Simulation summary

Task: estimate the MACE-MPA-0 (machine-learned potential) result for CuAuO2 in R-3m.
Answer: cell volume per atom 15 Å3/atom

Q: What does DFT-r2SCAN give for MgCuPtAl in F-43m?
A: The formation energy is -0.6 eV/atom.

Task: estimate the HLE16 result for In2Na2OSe3 in C2.
Answer: calculated min. direct gap 2.144 eV

Task: estimate the GAM result for Ga2Sc3Zn in P4/mmm.
Answer: formation energy -0.5 eV/atom

Q: What does r2SCAN+D3(BJ)-ATM give for NaAg4Cl5 in I4/mmm (remark: doubtful: it includes the strain energy of another functional's geometry)?
A: The formation energy is -1.0 eV/atom.

Task: estimate the DFT-PBEsol result for BNaPd3 in P6/mmm.
Answer: DOS near EF (about ±0.2 eV) 0.230 states/eV per atom, elastic tensor component C11 214.4 GPa, elastic tensor component C12 100.8 GPa, elastic tensor component C13 57.49 GPa, elastic tensor component C33 303.5 GPa and elastic tensor component C44 -2.51 GPa

Task: estimate the SOGGA result for CsInTe2 in C2.
Answer: cell volume per atom 49 Å3/atom
As measured, CsInTe2 (C2/c) has a volume of 42.56 Å³/atom (293 K, diffraction).

Task: estimate the DFT-PBEsol result for AlNi2Rh in P4/mmm.
Answer: formation energy -0.4 eV/atom

Q: What does DFT-HSE06 give for AgBiOSe in P4/nmm (biaxial ε∥ = -1.5%, (110) plane)?
A: The calculated min. direct gap is 1.324 eV, the E(ε) − E(0) is 4.195 meV per atom and the average in-plane stress (tensile positive) is -2.426 GPa.

Q: What does DFT-PBEsol give for BaGa in R-3m (+1.5% uniaxial strain along [11-20])?
A: The frequency of the lowest Γ-point optical mode (negative values denote imaginary frequencies) is 35.91 cm^-1.

Task: estimate the SevenNet-0 (machine-learned potential) result for cubic perovskite cesium magnesium chloride.
Answer: frequency of the lowest Γ-point optical mode (negative values denote imaginary frequencies) 65.73 cm^-1

Q: What does DFT-r2SCAN give for ordered Mg0.4Cd0.2Zn0.4S in I-4m2 (biaxial ε∥ = +1.5%, (001) plane)?
A: The cell length a is 4.005 angstrom, the c-axis lattice parameter is 27.56 angstrom, the density is 3.397 g/cm^3, the nearest-neighbor distance averaged over all atoms is 2.415 angstrom, the shortest Cd–neighbor distance in the first coordination shell is 2.534 angstrom and the longest center-to-vertex distance in the Cd coordination polyhedron is 2.534 angstrom.

Q: What does DFT-r2SCAN give for AsAuS2 in P-1?
A: The mean electronic dielectric constant ε∞ is 8.424 and the directionally averaged long-wavelength refractive index is 2.902.

Q: What does PET-OMat-S (machine-learned potential) give for MgNb2Ru3 in P4/mmm?
A: The cell volume per atom is 16 Å3/atom.

Task: estimate the DFT-PBEsol result for TaAu3Zn2 in P4/mmm (on the lattice of TaCu3Zn2).
Answer: DOS near EF (about ±0.2 eV) 0.330 states/eV per atom, directionally averaged bare plasma frequency 7.495 eV, unscreened plasma energy in the basal plane 8.379 eV, c-axis Drude plasma frequency 5.301 eV, ⟨ρλ⟩ (orientational average) 8.563 10⁻¹⁶ Ω m² and ρ0λ within the basal plane 6.832 10⁻¹⁶ Ω m²

Q: What does PBEsol+DMFT give for B19 PtTi in Pmma?
A: The max. long-lived d moment (PM state) is 0.232 μ_B, the largest unscreened (instantaneous) d-shell local moment is 1.615 μ_B and the mass enhancement m*/m is 1.209.

Q: What does PET-OMAD-S (machine-learned potential) give for Au2InTa2 in I4/mmm (remark: without LO-TO splitting)?
A: The highest-frequency Γ mode without LO–TO splitting is 149 cm^-1.

Task: estimate the LAK result for D022 Ni3V.
Answer: cell volume per atom 11 Å3/atom
In the lab, it shows a volume of 11.14 Å³/atom (diffraction).

Q: What does DFT-HSE06 give for InPd3 in Pm-3m (biaxial ε∥ = +1.5%, (111) plane) (remark: without LO-TO splitting)?
A: The highest-frequency Γ mode without LO–TO splitting is 189 cm^-1.

Q: What does DFT (LDA) give for Al4AsGa3P6 in R3m?
A: The conduction-band effective mass is 0.35 m0.

Task: estimate the GFN1-xTB (tight binding) result for B4NP3 in Imm2.
Answer: cell volume per atom 14 Å3/atom

Task: estimate the M08-SO result for dicalcium plumbide (Ca2Pb) in Fm-3m.
Answer: calculated band gap 2.7 eV
Experimentally, Ca2Pb (PbCl2 type, Pnma) has a band gap of 0.46 eV.

Q: What does r2SCAN+rVV10 give for ordered Zn0.2Cd0.8S0.4Se0.6 in R3m?
A: The cell volume per atom is 26 Å3/atom.

Task: estimate the MS-PBEl result for Ti3SiN2 in P63/mmc.
Answer: calculated band gap 0.0 eV

Task: estimate the MS-B86bl result for GaIr2Zn in I4/mmm.
Answer: DOS near EF (about ±0.4 eV) 0.306 states/eV per atom

Task: estimate the DFT-r2SCAN result for CGe4SiSn2 in Pm.
Answer: formation energy 0.4 eV/atom

Q: What does WC give for Ba3InO5 in I4/mcm?
A: The DOS near EF (about ±0.4 eV) is 1.028 states/eV per atom.

Task: estimate the HSE06+D3 result for arsenic triselenide (As2Se3) in P-3m1 (biaxial ε∥ = +1.6%, (0001) plane).
Answer: cell length a 3.795 angstrom, c-axis lattice parameter 9.495 angstrom, density 5.422 g/cm^3, nearest-neighbor distance averaged over all atoms 2.648 angstrom, shortest Se–neighbor distance in the first coordination shell 2.612 angstrom and longest center-to-vertex distance in the Se coordination polyhedron 2.789 angstrom
In the lab, unstrained As2Se3 (amorphous) shows a density of 4.62 g/cm³ (bulk glass).

Q: What does DFT-PBEsol give for F6InNaSi in P312?
A: The harmonic average of the effective mass of holes over crystal directions is 1.501 m0, the GH is 7.78 GPa, the VRH-averaged elastic modulus E is 21.27 GPa, the elastic tensor component C11 is 45.25 GPa and the elastic tensor component C12 is 31.36 GPa.

Task: estimate the DFT-r2SCAN result for lanthanum zinc titanate (La2ZnTiO6) in R-3.
Answer: static relative permittivity 69
Experimentally, La(Zn0.5Ti0.5)O3 (alloy, P21/c) has a static permittivity of 34 (ceramic, at 10 GHz).

Q: What does PET-OMAD-S (machine-learned potential) give for 2H-SiC in P63mc?
A: The cell volume per atom is 10 Å3/atom.
In the lab, SiC (P63mc) shows a volume of 10.34 Å³/atom (diffraction).

Q: What does DFT-PBEsol give for HgCd3Se3Te in P3m1?
A: The formation energy is -0.4 eV/atom.